Simulation summary

Within hybrid DFT (HSE06), hafnium titanate (HfTiO$_4$) [P2$_1$/m] ((010) in-plane biaxial strain of +2.4%) is found to have a calculated E$_g$ of 4.9 eV. Experiment gives HfTiO4 (orthorhombic, Pbcn) an optical gap of 3.42 eV (film, annealed, indirect allowed transition, XPS Hf:Ti 0.38:0.62, optical absorption). Within PBE+D4, In2GaN2As [Imm2] is found to have a calculated E$_g$ of 0.0 eV. Within DFT (PBE), Sc2InN3 [Immm] is found to have a calculated E$_g$ of 1.1 eV. copper cadmium tin selenide (Cu$_2$CdSnSe$_4$) [I-42m] (cell parameters taken from Cu$_2$ZnSnSe$_4$) was studied in DFT (PBEsol), where its calculated E$_g$ equals 0.0 eV. When unstrained Cu2CdSnSe4 (I-42m) is measured, the band gap is 0.9 eV. Ba$_2$ZrTiO$_6$ [P4mm] was studied in hybrid DFT (HSE06) (remark: doubtful: the cell may not be fully relaxed), where its calculated E$_g$ equals 3.4 eV. Measurements on Ba2ZrTiO6 (alloy, Pm-3m) find a band gap of 3.3 eV (diffuse reflectance). Within DFT (PBEsol), HgMg$_3$S$_4$ [Pm] (P = 4.5 GPa) is found to have a calculated E$_g$ of 1.9 eV. Within DFT (r2SCAN), Ga2NAs [Pm] is found to have a calculated E$_g$ of 0.0 eV. PdPtSi$_2$ [P2$_1$/m] was studied in optB88-vdW, where its calculated E$_g$ equals 0.0 eV. VHfCN [P4/mmm] was studied in MS2, where its calculated E$_g$ equals 0.0 eV. Within revPBE, InAlSb2 [R3m] (on the lattice of InGaSb2) is found to have a calculated E$_g$ of 0.3 eV. HfTaTi$_2$Si$_4$ [Pmmm] was studied in optB88-vdW, where its calculated E$_g$ equals 0.0 eV. cubic lead titanium oxide was studied in GW (G0W0 from PBE), where its calculated E$_g$ equals 3.0 eV. K4CuAgP2 [C2/m] (+1.5% biaxial strain in the (100) plane, other dimensions held) was studied in DFT (PBE), where its calculated E$_g$ equals 1.2 eV. Within B3LYP, HfSSe [P2/m] is found to have a calculated E$_g$ of 1.7 eV. magnesium zirconium trioxide (MgZrO$_3$) [Cmcm] was studied in HSE06@PBE, where its calculated E$_g$ equals 4.7 eV. LuAl$_3$N$_4$ [P3m1] was studied in DFT (LDA), where its calculated E$_g$ equals 2.8 eV.